Pt3CoFe4 (P4/mmm, #123) by DFT-HSE06 => volume 13.7 Å³ per atom
ScAlTa2O8 (I-4) by DFT-PBEsol => volume 10.1 Å³ per atom
V6WPd (Pmmm) by MACE-MPA-0 (machine-learned potential) => volume 13.9 Å³ per atom
BaMgSeSO8 (R3), at 2.5 GPa by DFT-PBEsol => volume 12.5 Å³ per atom
Au6Pd2Ru (Immm, #71) by PET-OMat-S (machine-learned potential) => volume 16.9 Å³ per atom
NiPdMn2Sb2 (R3m, #160), +1% isotropic strain within the (0001) plane by MACE-MPA-0 (machine-learned potential) => volume 19.0 Å³ per atom
ZrS2 (zirconium(IV) sulfide) (P-6m2, #187) by DFT (LDA) => volume 21.0 Å³ per atom
Ru2MoNiAl4 (P4mm) by DFT-r2SCAN => volume 13.4 Å³ per atom
RhSb2 (P21/c) by DFT-PBEsol => volume 21.6 Å³ per atom [experimental value: volume = 21.58 Å³/atom (diffraction)]
hexagonal delafossite CuScO2 by DFT-PBEsol => volume 12.5 Å³ per atom [experimental value: volume = 12.79 Å³/atom (250 K, diffraction)]
MgCuAgSiSe4 (I-4, #82) by DFT-HSE06 => volume 23.7 Å³ per atom
CuNiLa2 (Fm-3m, #225) by DFT-r2SCAN => volume 23.1 Å³ per atom
Zn3Hg2S4Te (Imm2), -0.8% biaxial strain in the (001) plane by Stillinger-Weber (force field) => volume 23.3 Å³ per atom
Ge3Sc2Se3Te3 (R3m, #160) by r2SCAN+rVV10 => volume 26.4 Å³ per atom
BaGdO6I (P312) by DFT-PBEsol => volume 16.8 Å³ per atom
antiperovskite Cu4N by DFT-PBEsol => volume 11.0 Å³ per atom
In2Ga3N3Sb2 (R3m) by DFT-r2SCAN => volume 18.7 Å³ per atom
Pt6Al8Si (R-3) by DFT-HSE06 => volume 15.8 Å³ per atom
AlPt2 (Pnma, #62), +1.2% isotropic strain within the (010) plane by PET-MAD-S 1.6 (machine-learned potential) => volume 14.8 Å³ per atom
AgC2N3 (silver(I) dicyanamide) (Cmcm, #63), -1% axial strain in the [001] direction by DFT-PBEsol => volume 14.6 Å³ per atom [experimental value: unstrained AgC2N3 (Pnma): volume = 14.53 Å³/atom (diffraction)]
Al3WTi2Sc2 (I-4m2, #119) by DFT-r2SCAN => volume 17.4 Å³ per atom
L12 Pt3Cr by DFT-HSE06 => volume 14.8 Å³ per atom [experimental value: volume = 14.52 Å³/atom (diffraction)]
Al2Ga5InP2As6 (Fmm2, #42), -1.5% isotropic strain within the (001) plane by PET-OMat-S (machine-learned potential) => volume 23.3 Å³ per atom
Sc2GeO5 (C2/c, #15), +2% axial strain in the [010] direction by rigid-ion Morse (force field) => volume 12.8 Å³ per atom [experimental value: unstrained Sc2GeO5 (C2/c): volume = 12.69 Å³/atom (diffraction)]